First-principles data

B3Sb2As (Imm2, #44) was studied in HSE06@PBE, where its calculated smallest direct gap equals 1.891 eV.

Within DFT (PBEsol), MgZnIn4O8 (F-43m) (at 9 GPa) is found to have a calculated smallest direct gap of 1.694 eV.

Within HSEsol, SbGaN2 (P3m1, #156) is found to have a calculated smallest direct gap of 0.923 eV.

Within hybrid DFT (HSE06), Sc2Ge2Te5 (P-3m1, #164) is found to have a calculated smallest direct gap of 1.063 eV.

Within LAK, GaAl4P5 (I-4m2) (-1% biaxial strain in the (001) plane) is found to have a calculated smallest direct gap of 2.477 eV.

Within hybrid DFT (HSE06), Ga6AlP2As5 (R3m) (+2% uniaxial strain along [0001]) is found to have a calculated smallest direct gap of 1.574 eV.

Within DFT (r2SCAN), Sc4PbTe7 (P-3m1, #164) is found to have a calculated smallest direct gap of 1.131 eV.

Within DFT (PBEsol), 3C-silicon carbide (+2.25% biaxial strain in the (110) plane) is found to have a calculated smallest direct gap of 4.100 eV. As measured, unstrained SiC (cubic, F-43m) has a smallest direct gap of 6.0 eV (300 K).

HfSiC2 (P63mc) (+0.5% biaxial strain in the (0001) plane) was studied in HSE06@PBE, where its calculated smallest direct gap equals 1.919 eV.

ordered Mg0.625Zn0.375S (R3m, #160) (at 2.5 GPa) was studied in DFT (PBE), where its calculated smallest direct gap equals 1.007 eV.

Within MS2, a nanosheet of Hf3SeS5 is found to have a calculated smallest direct gap of 1.936 eV.

Within GW (G0W0 from PBE), AlGaIn2O6 (P-6m2, #187) is found to have a calculated smallest direct gap of 3.358 eV.

ScNbO4 (scandium niobate) (P-4m2, #115) (on the lattice of YNbO4) was studied in PBE0, where its calculated smallest direct gap equals 4.039 eV. Measurements on unstrained ScNbO4 (monoclinic wolframite-type, P2/c) find a band gap of 4.8 eV (powder, UV-vis diffuse reflectance).

Within DFT (PBE), tetragonal lanthanum oxychloride is found to have a calculated smallest direct gap of 4.096 eV.

LuZn3PAs2 (P-6m2) (+1% uniaxial strain along [0001], other dimensions held) was studied in r2SCAN+D4, where its calculated smallest direct gap equals 1.303 eV.

MoWSTe3 (P3m1, #156) (+1% uniaxial strain along [1-100]) was studied in HSE06@PBE, where its calculated smallest direct gap equals 1.088 eV.

low quartz (silica) was studied in revPBE, where its calculated smallest direct gap equals 6.339 eV. Measurements on SiO2 (P42/mnm) find an optical gap of 8.75 eV (single crystal, 290 K, optical absorption threshold).

YScO3 (P3m1, #156) was studied in MS2, where its calculated smallest direct gap equals 4.444 eV.

Within GW (G0W0 from PBE), BaSrTi2O6 (BST50) (P4/mmm, #123) (at 6 GPa) is found to have a calculated smallest direct gap of 3.265 eV. In the lab, BaSrTi2O6 (alloy, Pm-3m) shows a smallest direct gap of 3.96 eV (film, optical transmittance).

HfZrSnO6 (P3m1) (at 5 GPa) was studied in LAK, where its calculated smallest direct gap equals 3.861 eV.

BaPbTi2O6 (I4mm) (-1% biaxial strain in the (110) plane) was studied in GLLB-SC, where its calculated smallest direct gap equals 4.034 eV.

CdZnGa4O8 (F-43m) (-1.2% biaxial strain in the (110) plane) was studied in HSE06@PBE, where its calculated smallest direct gap equals 3.625 eV.

Within DFT (PBEsol), AlInPSb (Pmm2, #25) (+2.25% uniaxial strain along [100]) is found to have a calculated smallest direct gap of 0.415 eV.

Within HSEsol, a nanosheet of ordered SnS1.25Se0.75 (-0.5% uniaxial strain in its plane, at right angles to a shortest lattice vector) is found to have a calculated smallest direct gap of 1.715 eV.